Computed values

niobium monoarsenide (NbAs) (space group Cmcm, No. 63) was studied in DFT-r2SCAN, where its B_0 equals 167 GPa. In experiments on NbAs (tetragonal, I41md), the bulk modulus is 179.6 GPa (powder, 300 K, high-pressure XRD).
Within DFT-r2SCAN, strontium tellurate (SrTeO4) (space group Pbcn, No. 60) is found to have a B_0 of 83 GPa.
silver iron oxide (AgFeO2) (space group C2/c, No. 15) was studied in r2SCAN+U, where its B_0 equals 146 GPa.
Within r2SCAN+rVV10, C3H4BrN3O3Pb (space group Pna21, No. 33) is found to have a B_0 of 26 GPa.
Zr4SnS8 (space group R-3m, No. 166) was studied in DFT-r2SCAN, where its B_0 equals 43 GPa.
Cu3MoS4 (space group P-43m, No. 215) was studied in DFT-r2SCAN, where its B_0 equals 42 GPa.
Ni3MnSe4 (space group P-43m) was studied in DFT-r2SCAN, where its B_0 equals 40 GPa.
Within DFT-r2SCAN, Hf3ZrAl8 (space group P3m1) is found to have a B_0 of 127 GPa.
VFePt2 (space group P4/mmm, No. 123) was studied in DFT-r2SCAN, where its B_0 equals 213 GPa.
Within r2SCAN+rVV10, baria (BaO) (space group Pm-3n, No. 223) is found to have a B_0 of 45 GPa. In experiments on BaO (halite, Fm-3m), the bulk modulus is 66.2 GPa (isothermal).
Fe5Co3 (space group R-3m, No. 166) was studied in DFT-r2SCAN, where its B_0 equals 206 GPa.
Fe3Al2Ge3 (space group P-1) was studied in DFT-r2SCAN, where its B_0 equals 105 GPa.
ordered YGa0.5Al1.5 (space group Pmm2, No. 25) was studied in DFT-r2SCAN, where its B_0 equals 78 GPa.
Within DFT-r2SCAN, Ta5Al3C (space group P63/mcm, No. 193) is found to have a B_0 of 198 GPa.
CuC6H8O4·2H2O (space group P-1, No. 2) was studied in r2SCAN+rVV10, where its B_0 equals 34 GPa.
Within DFT-r2SCAN, Nb4FeGe3 (space group I4/mcm, No. 140) is found to have a B_0 of 182 GPa.
Sr2OTe (space group P4/nmm) was studied in r2SCAN+rVV10, where its B_0 equals 50 GPa.
Within r2SCAN+U, VO2 (space group C2/m) is found to have a B_0 of 165 GPa. In experiments on VO2 (monoclinic M1, P21/c), the bulk modulus is 194 GPa (single crystal, 300 K, single-crystal XRD equation of state).
Within DFT-r2SCAN, B2 RuGa is found to have a B_0 of 227 GPa.
Y2Ni2Ga (space group Cmmm) was studied in DFT-r2SCAN, where its B_0 equals 90 GPa.
Within r2SCAN+rVV10, C9H14Br2N4 (space group P21/m, No. 11) is found to have a B_0 of 13 GPa.
Within r2SCAN+rVV10, CsCeCuS3 (space group Cmcm, No. 63) is found to have a B_0 of 37 GPa.
Within DFT-r2SCAN, TaRh3Zn2 (space group Cmmm, No. 65) is found to have a B_0 of 214 GPa.
Within DFT-r2SCAN, ScFeGa5 (space group P4/mmm, No. 123) is found to have a B_0 of 92 GPa.